Hf3Se4Te2 (P3m1, No. 156), neutral Se vacancy defect (site 1 of 4), 36-site supercell | r²SCAN+D3(BJ) | mean density of states in a window of roughly ±0.4 eV centred on E_F 0.268 states/eV per atom
(0 0 1) RbClF surface (I4/mmm, No. 139), 9.2 Å thick layer | hybrid DFT (HSE06) | ionization potential (IP) 6.9 eV
BaAuAgGe2 (I-4m2, No. 119) | PET-MAD-S 1.6 (machine-learned potential) | frequency of the lowest Γ-point optical mode (negative values denote imaginary frequencies) 35.85 cm⁻¹
Ti6TaSiC4 (P-6m2, No. 187), substitutional Nb impurity at the Ta site, 1 out of 4 | PET-OMAD-S (machine-learned potential) | substitution energy 0.1 eV
(0 1 0) W7Ag surface (Cmmm, No. 65), 4.4 Å thick layer | r²SCAN+rVV10+SOC (remark: doubtful: it includes the strain energy of another functional's geometry) | γ_surf 3.2 J m⁻²
LiMoOsAl (F-43m, No. 216) | HSEsol | mean density of states in a window of roughly ±0.2 eV centred on E_F 0.056 states/eV per atom
HfSnS3Te (Cm, No. 8), neutral antisite S on the Te sublattice (next to 3 Hf), 24-atom cell, μ_i = μ_i(pure element) | HSE06+D3(BJ) (remark: doubtful: it includes the strain energy of another functional's geometry) | energy of formation -1.2 eV
TiNb2SiGe5 (C2) | DFT (PBEsol) | polycrystalline longitudinal sound velocity 6.489 km s⁻¹ | transverse acoustic velocity v_T in polycrystalline form 4.013 km s⁻¹ | Debye temperature (elastic) 528.9 K
(1 1 0) Cu3AsTe4 surface (Pmn21, No. 31), 10.9 Å thick layer | DFT (PBEsol) | mean density of states in a window of roughly ±0.2 eV centred on E_F 0.584 states/eV per atom
ordered SrPt4Sb2.5P3.5 (P1, No. 1) | TASK | electron band mass 0.32 m_0
(1 0 0) Zr2MoGe2 surface (P4/mbm, No. 127), 6.8 Å thick layer | r²SCAN+SOC | mean density of states in a window of roughly ±0.2 eV centred on E_F 0.949 states/eV per atom
(0 0 1) ScAgTe2 surface (P-421m, No. 113), 9.1 Å thick layer | DFT (r2SCAN) | ionization potential (IP) 5.5 eV
kesterite Cu2ZnGeS4 (I-4), B substituting for Cu (site 1 of 2), 1 in 8 | LC-ωPBE | computed largest energy gap near the Fermi level 6.454 eV | computed energy gap between occupied and unoccupied states 6.454 eV; vs experiment: undoped Cu2ZnGeS4 (I-4): band gap = 2.07 eV (300 K, optical transmission)
(1 0 0) LaAu2Zn2 surface (I4/mmm, No. 139), 6.1 Å thick layer | hybrid DFT (HSE06) | mean density of states in a window of roughly ±0.2 eV centred on E_F 0.530 states/eV per atom
(10-10) Mg3RuRh2Sn3 surface (P-62m, No. 189), 19.5 Å thick layer | hybrid DFT (HSE06) | computed E_g 0.0 eV
Cd2ZnS3 (Cm), neutral S vacancy (site 3 of 6), 36-atom cell, from the pure elements | BEEF-vdW | energy of formation 2.5 eV